Calculated properties

Task: estimate the DFT-PBEsol result for Ga2Y3Mg (P4/mmm).
Answer: calculated electronic band gap 0.00 eV

Task: estimate the r2SCAN+D3(BJ)-ATM result for CsRbGeBr4 (I4mm) (-2% biaxial strain in the (110) plane).
Answer: strain energy 3.268 meV/atom and mean in-plane stress σ∥ (positive = tensile) -0.725 GPa

Q: What does vdW-DF-cx give for Ir3Mg2Sb (P-3m1) (remark: doubtful: the average over energy may be far from the value at the Fermi level itself, and can even change the other way)?
A: The density of electronic states g(E) within roughly 0.2 eV on either side of the Fermi level is 0.493 states/eV per atom.

Task: estimate the EAM (force field) result for NiPt2Ta (I-4m2).
Answer: volume per atom 14.5 Å3/atom

Q: What does DFT-HSE06 give for AlCa (Cmcm) (in the unit cell of SrAl)?
A: The calculated electronic band gap is 0.00 eV.

Q: What does PET-OMat-S (machine-learned potential) give for MoWTaAg (Pm)?
A: The softest optical mode frequency at q = 0 (negative if unstable) is 69.85 cm-1.

Q: What does DFT-PBEsol give for ordered Li3Sb0.5As0.5 (P-6m2) ((1,1) superlattice)?
A: The direction-averaged hole mass mh (harmonic mean) is 0.408 m_0, the G_Hill is 26.93 GPa, the polycrystalline Young's modulus (Hill) is 63.34 GPa, the largest normal-mode wavenumber at the simulation cell's Brillouin-zone center is 461.5 cm-1, the isotropic Poisson ratio (VRH) is 0.176 and the longitudinal wave velocity of the polycrystalline aggregate is 4.926 km s⁻¹.

Task: estimate the DFT-r2SCAN result for ZnPtBa2 (Amm2).
Answer: density of electronic states g(E) within roughly 0.2 eV on either side of the Fermi level 0.700 states/eV per atom, ⟨vF⟩ 3.633 10⁵ m/s, polarization-averaged intraband plasma energy 3.051 eV and direction-averaged ρλ 24.03 10⁻¹⁶ Ω m²

Q: What does rVV10 give for CdI2-type SiS2 ([11-20] axis strained uniaxially by -0.5%)?
A: The volume per atom is 18.6 Å3/atom.
Experimentally, unstrained SiS2 (I-42d) has a volume of 21.34 Å³/atom (diffraction).

Q: What does DFT-HSE06 give for cubic Laves phase Cr2Nb (+1.5% (001) biaxial strain)?
A: The calculated electronic band gap is 0.00 eV.

Task: estimate the HISS result for RuNbTa (I4mm).
Answer: bulk elastic modulus 260 GPa

Task: estimate the r2SCAN+D3(BJ)-ATM result for In6N3PAs2 (P31m).
Answer: volume per atom 20.9 Å3/atom

Q: What does PET-MAD-S 1.6+D3(BJ) (machine-learned potential) give for VLiNaKTe4 (I-4) (remark: without LO-TO splitting)?
A: The highest-frequency Γ mode without LO–TO splitting is 322 cm-1.

Task: estimate the DFT-r2SCAN result for VW3 (Fm-3m).
Answer: dimensionless electron–phonon coupling λel-ph 0.179 and electron mean free path λ (300 K) 23.46 nm

Q: What does HSE06+D3(BJ) give for PtHf2Se3STe2 (Cm) (+1% (001) biaxial strain)?
A: The calculated Eg^dir is 1.060 eV.

Task: estimate the PET-OMat-S (machine-learned potential) result for Fe7Pd2 (P-31m).
Answer: formation energy per atom 0.10 eV/atom

Q: What does MS1 give for TiTa2Mo6 (P-31m)?
A: The density of electronic states g(E) within roughly 0.2 eV on either side of the Fermi level is 0.636 states/eV per atom.

Task: estimate the PET-MAD-S 1.6 (machine-learned potential) result for ordered Ta0.375Nb0.625 (P4/mmm).
Answer: formation energy per atom 0.00 eV/atom

Task: estimate the DFT-r2SCAN result for NiYAs (P-6m2).
Answer: formation energy per atom -1.18 eV/atom

Task: estimate the PET-OMat-S (machine-learned potential) result for Si2GeSn (P3m1) (-1% biaxial strain in the (10-10) plane).
Answer: strain energy 2.165 meV/atom and mean in-plane stress σ∥ (positive = tensile) -1.369 GPa

Q: What does rVV10 give for Sn2ZrHfS8 (Cm)?
A: The bulk elastic modulus is 37 GPa.

Q: What does MACE-MPA-0 (machine-learned potential) give for Sc4Ba3O9 (R-3)?
A: The bulk elastic modulus is 120 GPa.

Task: estimate the r2SCAN+rVV10 result for Mo2ReNbSe8 (Pmm2) (under biaxial strain of +3% in the (010) plane, other dimensions fixed).
Answer: calculated electronic band gap 0.00 eV

Task: estimate the DFT-HSE06 result for CuAu-I-type MnPt ([001] axis strained uniaxially by +1.6%).
Answer: calculated electronic band gap 0.00 eV
In experiments on unstrained MnPt (P4/mmm), the band gap is 0 eV (metallic, no gap).